Calculated properties

Task: estimate the evGW0@r2SCAN result for monoclinic Zn₂MgO₃ in P2₁/m, no. 11.
Answer: calculated largest E_g near the Fermi energy 4.290 eV and calculated energy separation between the highest filled and lowest empty states 4.290 eV
As measured, Zn2MgO3 (alloy, P63mc) has a band gap of 3.99 eV (film, optical transmission).

Task: estimate the DFT (PBEsol) result for monoclinic BiInSe₂ in Cm, no. 8.
Answer: mean atomic volume 28 A^3/atom